Simulation summary

Calculations on Ti4RhPd (space group #123) with AM05 yield an atomic volume of 15 Å³/atom.
Calculations on YHf2N3 (space group #164) with HSE03+SOC yield a computed bandgap of 0.0 eV.
With BLYP, we obtain for ordered Sn0.2Ge0.8 (space group #160) (6 GPa) a N(E) within ~0.2 eV of E_F of 0.054 states/eV per atom.
Calculations on ordered Nb0.5Ta0.5C (space group #166) with hybrid DFT (HSE06) yield a computed bandgap of 0.0 eV.
With HSE06+D3, we obtain for RbTaSBr4 (space group #5) (remark: doubtful: it relaxed to a cell whose proportions differ from the given one's by over 8%) a minimum optical phonon frequency ω_min at the Γ point (imaginary modes negative) of 30.13 cm⁻¹.
Calculations on Ta2PtPd (space group Cmmm) (+1.5% biaxial strain in the (001) plane, other dimensions held) with DFT (r2SCAN) yield a minimum optical phonon frequency ω_min at the Γ point (imaginary modes negative) of 56.04 cm⁻¹.
Calculations on ordered GeS1.5Se0.5 (space group #164) with rVV10 yield a minimum optical phonon frequency ω_min at the Γ point (imaginary modes negative) of 80.88 cm⁻¹.
Calculations on 3R-WSe2 with optB88-vdW yield an atomic volume of 22 Å³/atom. Experimentally, WSe2 (P63/mmc) has a volume of 20.15 Å³/atom (diffraction).
With r²SCAN+SOC, we obtain for ordered LaZnAl2Si0.5Ge0.5 (space group #38) an atomic volume of 20 Å³/atom.
Calculations on C54 TiSi2 (space group Fddd) with DFT-LDA yield an atomic volume of 14 Å³/atom. Experimentally, it has a volume of 14.14 Å³/atom (diffraction).
With MS-PBEl, we obtain for InAs (space group P4/nmm) (remark: doubtful) a N(E) within ~0.2 eV of E_F of 0.230 states/eV per atom.
Calculations on InVSe2 (space group P-6m2) with DFT (r2SCAN) yield an atomic volume of 22 Å³/atom.
With DD-RSH-CAM, we obtain for wurtzite GaP (-0.75% biaxial strain parallel to (11-20)) a computed bandgap of 2.1 eV. As measured, GaP (wurtzite, P63mc) has a band gap of 2.13 eV (nanostructure, 4 K).
With PET-OMAD-S (machine-learned potential), we obtain for InGaAl2Sb4 (space group Cm) a bulk modulus B of 48 GPa.
With DFT (PBEsol), we obtain for V3InC2 (space group #194) a N(E) within ~0.4 eV of E_F of 0.623 states/eV per atom, an arithmetic mean of the Voigt and Reuss shear moduli of 134.8 GPa, a Hill Young's modulus E_H of 329.5 GPa, a stiffness matrix element C11 of 390.3 GPa, a stiffness matrix element C12 of 92.38 GPa and a stiffness matrix element C13 of 118.1 GPa.
Calculations on ordered Ba0.5Sr0.5CaOTe (space group #156) (+1.2% biaxial strain parallel to (0001)) with r²SCAN+D4 (remark: without LO-TO splitting) yield a highest optical phonon frequency at Γ of 557 cm⁻¹.